Computed values

Calculations on Li$_8$SnO$_6$ in R$\bar{3}$, rhombohedral with r2SCAN+rVV10 yield an enthalpy of formation of -2.07 eV atom⁻¹. Calculations on MgZn3O4 in Pm-3m with evGW0 from r2SCAN yield a smallest direct gap from eigenvalue self-consistent GW0 of 5.07 eV. Experiment gives MgZn3O4 (alloy, P63mc) a band gap of 3.83 eV (film, optical absorption). Calculations on Hg$_3$SnF$_6$ in P$\bar{1}$, triclinic with an independent-particle absorption spectrum (r2SCAN+rVV10, shifted to HSE06's gap) yield a birefringence at a wavelength of 589 nm of 1.069, a 589 nm refractive index of 2.32 and a calculated absorption onset relative to the band gap of 0.42 eV. With PBEsol, we obtain for VWP2 in Imm2 a ρ of 9.08 g/cm^3 and a total DOS at the Fermi energy of 0.50 per eV per atom.